Computed values

K₃SeTaTe₃ (#160) by r²SCAN => lattice parameter a 12.21 Å, c 7.080 Å, ρ 4.142 g cm⁻³, mean nearest-neighbour distance 2.805 Å
FeSi-type RuSi, +1% uniaxial strain along [110] by HSE (remark: without LO-TO splitting) => highest Γ-point phonon frequency 460 cm-1
Br₃CaIK₂ (#8), +1% uniaxial strain along [010] by r²SCAN => longest I–X distance (X = first-shell neighbor) 3.108 Å, average lateral strain -0.304 %
Hf₂NZn (#166) by r²SCAN => Debye temperature Θ_D from the average sound velocity 375.2 K
ZnAlBSe4 (I-4) by SevenNet-0 (machine-learned potential) => volume 22.6 Å³/atom
AuIr₂ (#139) by r2SCAN+SOC => volume 15.3 Å³/atom
Br₄Cl₂Cs₂Ti (#139) by GGA-PBEsol => stiffness matrix element C33 18.02 GPa, stiffness matrix element C44 7.61 GPa, ν (Hill average) 0.270, longitudinal sound velocity v_l (polycrystalline) 2.189 km/s, transverse elastic wave velocity in the polycrystal 1.230 km/s, Debye temperature Θ_D from the average sound velocity 128.1 K
Al₄As₃Bi (#215) by PBEsol+D3(BJ) => volume 24.3 Å³/atom
BaAl2O4 (P6322), -0.75% uniaxial strain along [1-100] by HSE => volume 14.9 Å³/atom; vs experimental value: unstrained BaAl2O4 (P6322): volume = 14.88 Å³/atom (diffraction)
Ge₂Hf₂NbTi (#115) by r²SCAN => E_form -0.73 eV per atom
Si₆TaWZr (#42) by DFT-LDA => E_form -0.44 eV per atom
Pb₂SSe₂Sn (#164) by r²SCAN (remark: without LO-TO splitting) => highest Γ-point phonon frequency 204 cm-1
BaO₆SnTe (#188) by GGA-PBEsol (remark: without LO-TO splitting) => highest Γ-point phonon frequency 668 cm-1
KNO₃ (#155) by SevenNet-0 (machine-learned potential) => E_form -1.05 eV per atom; vs experimental value: KNO3 (rhomb): formation enthalpy = -494.5 kJ/mol (298 K)
AsBeK₂PRb₂ (#160), -2% uniaxial strain along [11-20] by r²SCAN => volume 35.1 Å³/atom
Na₂NiO₄Zn (#10), +1.2% uniaxial strain along [100] by HSE => lowest optical phonon frequency at Γ (imaginary shown as negative) 114.8 cm-1
VMoN (P31m) by GGA-PBEsol => density of states within about 0.2 eV of the Fermi energy 0.773 states/eV per atom
KCs2F3 (I4/mmm) by HSE => volume 33.1 Å³/atom
Cu₂Ga₂SSe₃ (#5) by r2SCAN+D3(BJ)-ATM => volume 20.7 Å³/atom
SrSiTeO6 (P-6c2) by DFT-LDA => average electron effective mass 0.52 m_0
HgI3 (C2) by DFT-LDA (remark: doubtful: it relaxed to a cell whose proportions differ from the given one's by over 8%) => theoretical band-gap energy 1.39 eV
CNZr₄ (#65) by optB86b-vdW => density of states within about 0.2 eV of the Fermi energy 0.633 states/eV per atom
HfNi₃TiW (#160) by MS1 => theoretical band-gap energy 0.00 eV
CsRb2Au3Br6 (C2/m) by r²SCAN => theoretical band-gap energy 3.64 eV